Calculations on the (112̄0) face of magnesium phosphide (P3̄m1) (12.4-Å-thick slab) with MACE-MPA-0 (machine-learned potential) yield a specific surface energy of 0.79 J/m².
Calculations on a neutral phosphorus vacancy (VP) in CoNb₄P (P4/mcc) (vs. pure elements, 24 atoms/cell) with PBEsol (remark: doubtful: it includes the strain energy of another functional's geometry) yield an energy of formation of 3.45 eV.
Calculations on the (10-10) surface of RhCo (P63/mmc) (6.8 Å film) with PBEsol yield a specific surface energy of 2.32 J/m².
Calculations on Ta₃CaBa₂O₉ (P3̄m1) with SevenNet-l3i5 (machine-learned potential) yield a cell volume per atom of 13.8 Å³/atom.
Calculations on Ga₂InAl₃P₂Sb₄ (C2) with r²SCAN yield a hole effective mass (harmonic mean over directions) of 0.168 m_e, a largest normal-mode wavenumber at the simulation cell's Brillouin-zone center of 376.5 cm⁻¹ and an energy of mixing ΔE_mix (reference states: In₂GaPSb₂ and Al₂GaPSb₂, both in space group I4̄m2) of 0.620 meV atom⁻¹.
With PBEsol, we obtain for La2Br5Cl (Pm) (remark: doubtful) an electron effective mass m* of 4.94 m_e.
Calculations on α-sodium metavanadate with WC (remark: doubtful: it includes the strain energy of another functional's geometry) yield a formation energy per atom of -2.29 eV per atom. In the lab, NaVO3 (C2/c) shows a formation enthalpy of -1148 kJ/mol (298 K, Barin's thermochemical tables).
With r²SCAN, we obtain for the neutral antimony self-interstitial (Sbᵢ) in AlGa₂InSb₄ (R3m) (vs. pure elements, 32 atoms/cell) (remark: doubtful) an energy of formation of 3.35 eV.